Crystal, Symmetry, System, lab value, Functional, Remark, Result
Hf3NbN, #221, -, -, TM, -, formation energy from the elements -0.8 eV/atom
Bi2TeSe2, #12, -, Bi2TeSe2 (R-3m): formation enthalpy = -128 kJ/mol, r²SCAN+D3(BJ), -, formation energy from the elements -0.4 eV/atom
CuInSeS, C2, P1 order with 50% unlike pairs, -, DFT-LDA, doubtful: it includes the strain energy of another functional's geometry, energy relative to the ordered Cc structure 63.91 meV per atom
TiCuAg3Al, #38, -, -, DFT (PBEsol), -, formation energy from the elements -0.1 eV/atom
Mg4SiGe3P2As6, P1, -0.75% uniaxial strain along [001], -, r2SCAN meta-GGA, -, average volume per atom 24 Å³/atom
HfZr6In, Amm2, "+1.6% uniaxial strain along [001], other dimensions held", -, DFT (PBEsol), -, DOS near E_F (about ±0.4 eV) 1.241 states/eV per atom; E_strained − E_unstrained 2.919 meV per atom; longitudinal stress in uniaxial tension (+) or compression (−) 2.482 GPa
AlVCl4I2, #12, -, -, rVV10, -, magnetic moment 0.2 Bohr magnetons per atom
RuCoAg2Al6, #156, "(10-10) biaxial strain, ε_∥ = -3.6%, ε_⊥ = 0", -, r2SCAN meta-GGA, -, DOS near E_F (about ±0.2 eV) 0.322 states/eV per atom; E_strained − E_unstrained 43.38 meV per atom; average of the two in-plane principal stresses (tension taken as positive) -13.27 GPa
TiCu2Ga5, #139, -, -, PET-OMat-S (machine-learned potential), -, formation energy from the elements -0.2 eV/atom
Cr3Pd, #223, -, -, r²SCAN+rVV10, -, average volume per atom 12 Å³/atom
SrTiIrGa, #216, -, -, PET-OMAD-S (machine-learned potential), -, incompressibility 112 GPa
Rb3MnO4, #121, under 1 GPa, -, HSE06 hybrid DFT, -, highest spin magnetic moment among all atomic sites 1.790 μB
Cs4Na2SbP, P-6m2, -, -, N12, -, lowest q = 0 optical phonon frequency ν_opt (minus sign if imaginary) 15.28 1/cm
AgBi2S3Cl, P21/m, -1% biaxial strain in the (001) plane, unstrained AgBi2S3Cl (P21/m): volume = 23.39 Å³/atom (diffraction), PET-OMAD-S (machine-learned potential), -, average volume per atom 22 Å³/atom
NbW2, #227, -, -, PET-OMAD-S (machine-learned potential), -, polycrystalline longitudinal elastic wave velocity v_l 4.940 km/s; polycrystalline transverse sound velocity 2.429 km/s; Debye temperature from elastic wave velocities 315.1 K
TiCo2Zn3, #65, lattice parameters set to MnCo2Zn3 values, -, r2SCAN meta-GGA, -, calculated energy band gap 0.0 eV
PtSn4, #68, -, -, HSE06 hybrid DFT, doubtful: it includes the strain energy of another functional's geometry, formation energy from the elements -0.3 eV/atom
FeCoNi2, I4/mmm, "+2.4% biaxial strain in the (001) plane, other dimensions held", -, optPBE-vdW, -, DOS near E_F (about ±0.2 eV) 0.729 states/eV per atom; average electron speed at the Fermi level 3.215 10⁵ m/s; electron spin polarization in an energy window around E_F -57.16 %; highest spin magnetic moment among all atomic sites 2.782 μB; E_strained − E_unstrained 15.83 meV per atom; average of the two in-plane principal stresses (tension taken as positive) 9.004 GPa
Y3Cu2Pd2Ga4, #8, +4.5% (001) biaxial strain, -, r2SCAN meta-GGA, -, average volume per atom 19 Å³/atom
Co6HfTaTiSi6, #42, -, -, r2SCAN meta-GGA, -, average volume per atom 13 Å³/atom
CuSn4, #152, -, -, r2SCAN meta-GGA, -, average volume per atom 24 Å³/atom
Ti5SnGa2O2, #38, -, -, SCAN+rVV10, -, DOS near E_F (about ±0.2 eV) 0.500 states/eV per atom
Cs2Zn2AsP, #187, -, -, r²SCAN0, -, threshold energy for strong absorption (10 per micrometer) 2.693 eV; reflectivity at 589 nm 23.44 %; index of refraction n for 589 nm light 2.875; optical constant k at λ = 589 nm 0.070; index of refraction n for 193 nm light 1.878; optical constant k at λ = 193 nm 1.847
magnesium cobaltite, #227, -, -, r2SCAN meta-GGA, -, polycrystalline Poisson's ratio ν (Hill average) 0.331; polycrystalline longitudinal elastic wave velocity v_l 7.968 km/s; polycrystalline transverse sound velocity 4.001 km/s; Debye temperature from elastic wave velocities 632.1 K